First-principles data

Q: What does SevenNet-l3i5 (machine-learned potential) give for In$_{2}$ScGa$_{2}$AlN$_{6}$ (Cm)?
A: The ΔE$_{f}$ is -0.61 eV/atom.

Q: What does GGA-PBE give for NaH$_{4}$AsO$_{5}$ (P2$_{1}$/m) (remark: doubtful: it includes the strain energy of another functional's geometry)?
A: The ΔE$_{f}$ is -1.21 eV/atom.

Q: What does PET-OMAD-S (machine-learned potential) give for HfSnS3Se (Cm) (remark: doubtful: it includes the strain energy of another functional's geometry)?
A: The ΔE$_{f}$ is -0.93 eV/atom.

Q: What does PET-OMat-S (machine-learned potential) give for CrPS4 (C2/m) (remark: doubtful: it includes the strain energy of another functional's geometry)?
A: The ΔE$_{f}$ is -0.44 eV/atom.

Q: What does MACE-MPA-0 (machine-learned potential) give for W$_{3}$Zr$_{2}$Si$_{4}$ (C2/m)?
A: The ΔE$_{f}$ is -0.02 eV/atom.

Task: estimate the TPSS result for SnSiO$_{4}$ (Pmn2$_{1}$) (remark: doubtful: it includes the strain energy of another functional's geometry).
Answer: ΔE$_{f}$ -2.09 eV/atom

Q: What does PET-OMAD-S (machine-learned potential) give for CdHgSSe (R3m)?
A: The ΔE$_{f}$ is -0.38 eV/atom.

Q: What does r2SCAN meta-GGA give for a 2D sheet of TaSnSe$_{4}$ (P2/m) (1 layer) (remark: doubtful: it includes the strain energy of another functional's geometry)?
A: The ΔE$_{f}$ is -0.62 eV/atom.

As measured, MgLa (Pm-3m) has a formation enthalpy of -24.3 kJ/mol (β-brass type, 292 K).
Q: What does PBE+D3(BJ) give for B2 MgLa (Pm-3m) (remark: doubtful: it includes the strain energy of another functional's geometry)?
A: The ΔE$_{f}$ is -0.10 eV/atom.

Q: What does GGA-PBEsol give for Ce$_{4}$IrRuFe$_{2}$Si$_{4}$ (I$\bar{4}$2m)?
A: The ΔE$_{f}$ is -0.70 eV/atom.

When Si3N4 (Fd-3m) is measured, the formation enthalpy is -776 kJ/mol (powder, oxide melt drop solution calorimetry).
Q: What does PET-OMAD-S (machine-learned potential) give for γ-Si3N4 (Fd-3m)?
A: The ΔE$_{f}$ is -1.18 eV/atom.

Task: estimate the DFT-LDA result for a 2D sheet of Ge$_{8}$S$_{2}$Te$_{5}$Se (remark: doubtful: it includes the strain energy of another functional's geometry).
Answer: ΔE$_{f}$ -0.02 eV/atom

Q: What does GGA-PBE give for WGeSi (I4mm) (remark: doubtful: it includes the strain energy of another functional's geometry)?
A: The ΔE$_{f}$ is -0.10 eV/atom.

Q: What does GGA-PBEsol give for Ta₂WMoP₄ (Cm)?
A: The ΔE$_{f}$ is -0.80 eV/atom.

Task: estimate the MS2 result for TlBiTe$_{2}$ (R$\bar{3}$m) (remark: doubtful: it includes the strain energy of another functional's geometry).
Answer: ΔE$_{f}$ -0.26 eV/atom

Task: estimate the PBE+D3 result for In$_{2}$SeS (P$\bar{3}$m1) (remark: doubtful: it includes the strain energy of another functional's geometry).
Answer: ΔE$_{f}$ -0.57 eV/atom